| Crystal | Symmetry | Case | Method | Remark | Highest optical phonon frequency at Γ [1/cm] | observed |
|---|---|---|---|---|---|---|
| cubic perovskite RbZnF3 | Pm-3m | - | LDA+U | without LO-TO splitting | 406 | - |
| YNiCu | #74 | - | MACE-MPA-0 (machine-learned potential) | without LO-TO splitting | 215 | - |
| PbTiO₂S | #123 | at 5 GPa | PET-OMat-S (machine-learned potential) | without LO-TO splitting | 398 | - |
| cubic zinc telluride | - | - | PBE | without LO-TO splitting | 168 | highest zone-centre phonon 177 cm⁻¹ (zinc blende, single crystal, 300 K, off-resonance Raman) |
| GeSi₃ | #156 | (0001) plane strained biaxially by +3%, remaining dimensions unchanged | GFN1-xTB (tight binding) | without LO-TO splitting | 383 | Si0.75Ge0.25 (diamond-type random alloy, Fd-3m): highest zone-centre phonon 502 cm⁻¹ (film, 300 K, Raman scattering) |
| InGaPSb | #160 | biaxially strained by -0.75% in the (0001) plane | MACE-MPA-0 (machine-learned potential) | without LO-TO splitting | 320 | - |
| HfC (hafnium carbide) | #225 | lattice fixed to that of TiC | PET-OMat-S (machine-learned potential) | without LO-TO splitting | 609 | - |
| TaW₂ | #69 | biaxially strained by +2.4% in the (001) plane | PBE | without LO-TO splitting | 188 | - |
| InScAl2N4 | Pm | - | PET-OMat-S (machine-learned potential) | without LO-TO splitting | 692 | - |
| SrSiP₂ | #156 | - | rVV10 | without LO-TO splitting | 538 | - |
| Sr2ZrHfO6 | Amm2 | - | SevenNet-0+D3(BJ) (machine-learned potential) | without LO-TO splitting | 785 | - |
| L12 Pt3Ag | Pm-3m | +1% biaxial strain in the (110) plane | PBEsol | without LO-TO splitting | 205 | - |
| TmHg | #221 | - | LDA | without LO-TO splitting | 92 | - |
| WSTe | P-6m2 | - | rVV10 | without LO-TO splitting | 383 | - |
| AlB2-type yttrium disilicide | - | - | MACE-MPA-0 (machine-learned potential) | without LO-TO splitting | 363 | - |
| BiCrO₃ (bismuth chromite) | #99 | - | MACE-MPA-0 (machine-learned potential) | not the ground state; without LO-TO splitting | 612 | - |